Calculations on the (11-20) surface of WC-type TaC in P-6m2 (10.6 Å film) with PET-MAD-S 1.6 (machine-learned potential) yield a surface formation energy of 2.8 J/m2. Experiment gives TaC (phase not stated) a mean surface energy of 1.29 J/m² (1373 K). With rev-vdW-DF2, we obtain for a neutral Te vacancy in NbWS3Te in P3m1 (under +0.8% of biaxial strain in the (0001) plane (on the ordered crystal's own axes), 24-atom cell, from the pure elements) a defect formation energy of 2.1 eV. With HSE, we obtain for the (11-20) surface of CuPt-ordered InAlP2 in R3m (4.0 Å film) a computed bandgap of 2.8 eV. Experiment gives Al0.5In0.5P (alloy, F-43m) a smallest direct gap of 2.69 eV (film, 5 K). With SevenNet-l3i5 (machine-learned potential), we obtain for ZnCdRh$_4$O$_8$ in F-43m, cubic an average volume per atom of 12 Å³ per atom. With GGA-PBEsol, we obtain for a neutral zirconium vacancy (VZr) in a sheet of zirconium pentatelluride (36-atom cell, Zr-rich) (remark: doubtful: it includes the strain energy of another functional's geometry) a defect formation energy of 4.7 eV. Calculations on magnesium on the gold site (MgAu) in AuCu$_2$AsS$_4$ in P-42m, tetragonal (1 in 4) with GGA-PBE (remark: doubtful: the average over energy may be far from the value at the Fermi level itself, and can even change the other way) yield an average DOS within approximately ±0.4 eV of the Fermi level of 0.452 states/eV per atom. Calculations on silver hydrogen difluoride(10-10) in R-3m, rhombohedral (8.9 Å film) with LDA (remark: doubtful: it includes the strain energy of another functional's geometry) yield a surface formation energy of 0.3 J/m2. Calculations on a neutral tantalum vacancy (VTa) in ilmenite-type lithium metatantalate in R-3, rhombohedral (40-atom cell, from the pure elements) with GGA-PBEsol (remark: doubtful: the run may have ended in a false, metastable or unconverged electronic or spin state) yield a defect formation energy of 17.6 eV. Calculations on Si7C in Cm with LDA (remark: doubtful: it includes the strain energy of another functional's geometry) yield a mixing energy relative to Si and C in the C2/m structure of 153.0 meV atom⁻¹. With LDA, we obtain for Cu2Al3 in P-3m1 an average DOS within approximately ±0.4 eV of the Fermi level of 0.268 states/eV per atom. With rev-vdW-DF2, we obtain for a sheet of GeIn2Te4 in R3m (1 layer) a formation energy from the elements of -0.2 eV per atom. Calculations on TiRuTe(110) in F-43m, cubic (10.7 Å film) with GGA-PBEsol yield a computed bandgap of 0.3 eV. With GGA-PBEsol, we obtain for a neutral hydrogen vacancy (VH) (site 2 of 4) in γ-aluminum trihydride (48-atom cell) a mean outward displacement of first-shell atoms from the defect site of 0.002 Å and a largest displacement of a host atom of 0.237 Å. Calculations on RuRhCoAl3 in Amm2 with GGA-PBEsol yield a cell parameter a of 2.950 Å, a unit-cell parameter b of 4.130 Å, a unit cell dimension c of 12.37 Å, a mass per unit volume of 7.575 g/cm³, a mean nearest-neighbor separation of 2.504 Å and a closest atom–atom distance of 2.492 Å. With GGA-PBEsol, we obtain for a neutral titanium vacancy (VTi) in Ti$_2$SiGe in P2/m, monoclinic (24-atom cell, from the pure elements) (remark: doubtful: it includes the strain energy of another functional's geometry) a defect formation energy of 2.0 eV. Calculations on MgCd2Se2S in P21 with LDA yield a m$_h$* (harmonic average over directions) of 0.349 m_0 and a mixing energy relative to Cd$_3$Se$_2$S and Mg$_3$Se$_2$S in the Cmc21 structure of 2.966 meV atom⁻¹.